First-principles data

| Formula | Space group | System | Theory | Result | expt. |
|---|---|---|---|---|---|
| Sb2S3 | R-3c | - | r²SCAN-L | average volume per atom 28.2 Å³ per atom | Sb2S3 (Pnma): volume = 24.41 Å³/atom (diffraction) |
| tetragonal lanthanum nickel cobalt silicide (La$_2$Ni$_4$CoSi$_3$) | #115 | +5.4% shear strain between [100] and [001] | r²SCAN | average nearest-neighbor distance 2.475 Å; shortest bond length from Co to its first coordination sphere 2.339 Å; longest Co–neighbour distance in the first coordination sphere 2.402 Å | - |
| MgSc2SnO6 | P-6m2 | - | rigid-ion Morse (force field) | second-order elastic constant C$_{11}$ 103.5 GPa; second-order elastic constant C$_{12}$ 318.4 GPa; second-order elastic constant C$_{13}$ 90.34 GPa; second-order elastic constant C$_{33}$ 200.2 GPa; second-order elastic constant C$_{44}$ 53.98 GPa | - |
| Ta4Ru3Co | I4/mmm | - | r²SCAN | D(E) averaged from about 0.2 eV below to about 0.2 eV above E$_F$ 0.715 states/eV per atom; spin polarisation of the electronic states near the Fermi level -6.87 %; largest local spin magnetic moment μ$_{spin}$ 1.629 Bohr magnetons | - |